## Y4Hf3ZrBi4 in C2/m
PET-OMat-S (machine-learned potential) results
cell volume per atom: 26 A^3/atom

## ZrFeRhGa in F-43m, #216
r2SCAN results
cell volume per atom: 15 A^3/atom

## SrC2-I
PET-OMat-S (machine-learned potential) results
cell volume per atom: 19 A^3/atom
experiment: volume = 19.09 Å³/atom (diffraction)

## In3B4P4As3 in R3m, #160
PET-OMat-S (machine-learned potential) results
cell volume per atom: 18 A^3/atom

## Ba2HfZrO6 in Fm-3m, #225, at 5 GPa
PET-OMat-S (machine-learned potential) results
cell volume per atom: 15 A^3/atom

## delafossite CuAlO2 in R-3m, #166, -2% biaxial strain in the (11-20) plane
PET-MAD-S 1.6 (machine-learned potential) results
cell volume per atom: 10 A^3/atom
experiment: unstrained CuAlO2 (R-3m): volume = 10.04 Å³/atom (diffraction)

## BaRhZn2 in R-3m, #166
PBEsol results
cell volume per atom: 23 A^3/atom

## Sr2RuGaO6 in Fm-3m, #225
HSE12s results
remark: not the ground state
cell volume per atom: 12 A^3/atom

## MgGa2Se4 in I-42m
r2SCAN results
cell volume per atom: 25 A^3/atom

## HfRu2As2 in I4/mmm
PBEsol results
cell volume per atom: 16 A^3/atom

## GaAl4As2Bi3 in I-4m2
r2SCAN results
cell volume per atom: 28 A^3/atom

## PtNi3 in R-3m
HSE12 results
cell volume per atom: 13 A^3/atom

## BeMg3S4 in Cm, #8
SevenNet-l3i5 (machine-learned potential) results
cell volume per atom: 21 A^3/atom

## In3Al2P2As3 in R3m, #160, -0.5% biaxial strain in the (0001) plane
PET-OMat-S+D3(BJ) (machine-learned potential) results
cell volume per atom: 25 A^3/atom

## Ti2AlC in R3m, #160
SevenNet-0 (machine-learned potential) results
cell volume per atom: 14 A^3/atom

## Sr2MnSnO6 in I4/m
r²SCAN+rVV10 results
cell volume per atom: 12 A^3/atom